DFT results

We ran DFT (PBE) on scheelite-type PbMoO4 (remark: doubtful: it includes the strain energy of another functional's geometry) and found that its ΔHf is -1.83 eV per atom. In experiments on it, the formation enthalpy is -1052 kJ/mol (solution calorimetry).